First-principles data

Within AM05, LiPd2Sn in Fm-3m, no. 225 is found to have a density of states within about 0.4 eV of the Fermi level of 0.409 states/eV per atom.
W incorporated on the Ti sublattice (W_Ti) in ordered Hf0.5Ti0.5N in Pmmn, no. 59 (1 in every 8 substituted) was studied in DFT (PBEsol), where its density of states within about 0.4 eV of the Fermi level equals 0.362 states/eV per atom.
Within TPSS, a neutral Ir interstitial in fcc Ir in Fm-3m (27-atom cell) is found to have a density of states within about 0.4 eV of the Fermi level of 0.931 states/eV per atom.
Within DFT (PBEsol), vanadium incorporated on the Si sublattice (site 2 of 5) in Si5CGe4 in R3m, no. 160 (1 in every 15 substituted) is found to have a density of states within about 0.4 eV of the Fermi level of 0.191 states/eV per atom, a spin polarisation near the Fermi level of 36.66 %, a net spin moment of the cell of 1.215 μB and a largest spin moment on one atom of 1.109 μB.
A neutral Bi-on-Hf antisite defect (Bi_Hf) in HfPdBi in I4mm, no. 107 (calculated in a cell of 27 atoms) was studied in DFT (PBEsol), where its density of states within about 0.4 eV of the Fermi level equals 0.563 states/eV per atom.
Within WC, TaNbW2Si8 in P-1 is found to have a density of states within about 0.4 eV of the Fermi level of 0.251 states/eV per atom.
silver subfluoride (Ag2F) in P-3m1 was studied in BLYP, where its density of states within about 0.4 eV of the Fermi level equals 0.120 states/eV per atom.
Within revPBE, an ultrathin sheet of MoReS4 (in-plane strain ε_xx = ε_yy = +1.6%) is found to have a density of states within about 0.4 eV of the Fermi level of 0.455 states/eV per atom.
Ti3Nb3Al2C4 in P-3m1, no. 164 was studied in DFT (PBEsol), where its density of states within about 0.4 eV of the Fermi level equals 0.322 states/eV per atom.
Within DFT (PBEsol), Mg4P2Se in P4/mmm, no. 123 is found to have a density of states within about 0.4 eV of the Fermi level of 0.393 states/eV per atom.
Within LAK, a neutral vacant Al site (Va_Al) in Ga3AlN3P in P3m1, no. 156 (calculated in a cell of 32 atoms) is found to have a density of states within about 0.4 eV of the Fermi level of 0.081 states/eV per atom.
Within DFT (PBEsol), Ag incorporated on the Ni sublattice (Ag_Ni) (16-fold site) in AuBe5-type ZrNi5 in F-43m, no. 216 (5% Ag-doped) (remark: doubtful) is found to have a density of states within about 0.4 eV of the Fermi level of 1.001 states/eV per atom, a spin polarisation near the Fermi level of -5.01 % and a net spin moment of the cell of 0.553 μB.
In2AlAsSb2 in F222, no. 22 was studied in DFT (LDA), where its density of states within about 0.4 eV of the Fermi level equals 0.395 states/eV per atom.
A neutral vacant Nb site (Va_Nb) in ordered Ta0.5Nb0.5C in P-6m2, no. 187 (calculated in a cell of 32 atoms) was studied in DFT (PBE) (remark: doubtful: the k-mesh, or the interpolation on it, may be too coarse), where its density of states within about 0.4 eV of the Fermi level equals 0.342 states/eV per atom.
A neutral vacant Si site (Va_Si) (site 3 of 4) in Si4CGe3 in R3m, no. 160 (calculated in a cell of 32 atoms) was studied in GFN1-xTB (tight binding), where its density of states within about 0.4 eV of the Fermi level equals 0.342 states/eV per atom.
Within r²SCAN+rVV10, EuFe2As2 (europium iron arsenide) in I4/mmm, no. 139 is found to have a density of states within about 0.4 eV of the Fermi level of 1.346 states/eV per atom, a spin polarisation near the Fermi level of 36.03 % and a largest spin moment on one atom of 6.728 μB. When it is measured, the ordered moment is 6.8 μB (for Eu, in the orthorhombic phase that it takes on cooling).
Within DFT (PBE), GeSi2C2Sn in I-4m2, no. 119 is found to have a density of states within about 0.4 eV of the Fermi level of 0.144 states/eV per atom.
Within DFT (PBEsol), Ba4BiAs in Cmcm, no. 63 is found to have a density of states within about 0.4 eV of the Fermi level of 0.620 states/eV per atom.
TaMoTe4 in P-6m2, no. 187 was studied in DFT (PBE) (remark: doubtful: the average over energy may be far from the value at the Fermi level itself, and can even change the other way), where its density of states within about 0.4 eV of the Fermi level equals 0.423 states/eV per atom.
A neutral vacant Ti site (Va_Ti) in corundum-type titanium(III) oxide (calculated in a cell of 40 atoms) was studied in DFT (PBE), where its density of states within about 0.4 eV of the Fermi level equals 0.525 states/eV per atom.
Within WC, Zr incorporated on the Hf sublattice (Zr_Hf) in HfTi2N3 in P-3m1, no. 164 (25% Zr-doped) (remark: doubtful: the k-mesh, or the interpolation on it, may be too coarse) is found to have a density of states within about 0.4 eV of the Fermi level of 0.383 states/eV per atom.
Within PBE+D3(BJ), Nb incorporated on the Hf sublattice (Nb_Hf) (next to 4 Se and 2 Te) in ordered HfTe0.5Se1.5 in P-3m1, no. 164 (8.33% Nb-doped) (remark: doubtful) is found to have a density of states within about 0.4 eV of the Fermi level of 0.251 states/eV per atom.
NbMoSe4 in P-6m2, no. 187 was studied in r²SCAN+rVV10, where its density of states within about 0.4 eV of the Fermi level equals 0.379 states/eV per atom.
Within DFT (PBEsol), Ba2FeNiF8 in Cm, no. 8 (remark: doubtful) is found to have a density of states within about 0.4 eV of the Fermi level of 0.318 states/eV per atom and a spin polarisation near the Fermi level of -99.97 %.
ordered Sb0.5As1.5In in P-6m2, no. 187 was studied in WC, where its density of states within about 0.4 eV of the Fermi level equals 0.391 states/eV per atom.
Zr2As3Se in P4mm, no. 99 was studied in DFT (PBEsol), where its density of states within about 0.4 eV of the Fermi level equals 0.247 states/eV per atom.
A neutral Co vacancy in CoNiCu in P3m1 (27-atom cell) was studied in DFT (PBEsol), where its density of states within about 0.4 eV of the Fermi level equals 1.048 states/eV per atom, its spin polarisation near the Fermi level equals -61.67 %, its net spin moment of the cell equals 17.96 μB and its largest spin moment on one atom equals 1.681 μB.
Within DFT (PBEsol), As substituting for Ge (3-fold site) in Ge2SiC in P3m1 (1 in 18) is found to have a density of states within about 0.4 eV of the Fermi level of 0.161 states/eV per atom.
S incorporated on the N sublattice (S_N) (site 3 of 5) in Nb3MoCrN5 in P3m1, no. 156 (20% S-doped) was studied in rev-vdW-DF2, where its density of states within about 0.4 eV of the Fermi level equals 0.584 states/eV per atom.
Within DFT (PBEsol), a neutral vacant Si site (Va_Si) (site 3 of 4) in TiPt3Si4 in Pm, no. 6 (calculated in a cell of 32 atoms) is found to have a density of states within about 0.4 eV of the Fermi level of 0.538 states/eV per atom.
Within vdW-DF2, Fe incorporated on the Ru sublattice (Fe_Ru) in RuIr in P-6m2, no. 187 (12.5% Fe-doped) is found to have a density of states within about 0.4 eV of the Fermi level of 0.969 states/eV per atom, a spin polarisation near the Fermi level of 4.20 %, a net spin moment of the cell of 2.595 μB and a largest spin moment on one atom of 2.495 μB.
Within optB88-vdW, CdAl4 in R-3m, no. 166 (remark: doubtful) is found to have a density of states within about 0.4 eV of the Fermi level of 0.366 states/eV per atom.